With MACE-MPA-0 (machine-learned potential), we obtain for La4Y2O9 in C2/m, monoclinic (+1% (001) biaxial strain) a cell volume per atom of 15.8 A^3/atom. With HSE06@PBE, we obtain for wurtzite gallium(III) phosphide in P6_3mc, hexagonal (+0.75% (0001) biaxial strain) a calculated bandgap of 1.89 eV. Experiment gives GaP (wurtzite, P63mc) a band gap of 2.13 eV (nanostructure, 4 K). With rSCAN, we obtain for ZrB12 in Fm-3m a cell volume per atom of 7.7 A^3/atom. In the lab, it shows a volume of 7.81 Å³/atom (140 K, diffraction). Calculations on ordered Si0.5Ge0.5 in Pmna, orthorhombic (-1% (001) biaxial strain) with HSE06 hybrid DFT yield a calculated bandgap of 0.92 eV. As measured, Si0.5Ge0.5 (alloy, amorphous) has an optical gap of 1.43 eV (film, hydrogenated a-Si,Ge:H, about 50 at.% Ge, magnetron sputtered, Tauc plot).